DFT results

In experiments on V3Ge (Pm-3n), the band gap is 0 eV (A15, a metal, no gap). Calculations on Cr3Si-type V3Ge with rev-vdW-DF2 yield a calculated band gap of 0.00 eV.
With r2SCAN0, we obtain for SrO2 (I4/mmm) a calculated band gap of 5.63 eV.
When PtSb2 (Pa-3) is measured, the band gap is 0.11 eV (10 K). Calculations on pyrite-type platinum diantimonide (r²SCAN-relaxed geometry) with HSE06 with spin-orbit coupling yield a calculated band gap of 0.10 eV.
Calculations on wolframite InTaO4 (P2/c) (on the r2SCAN structure) with LC-ωPBE yield a calculated band gap of 10.94 eV.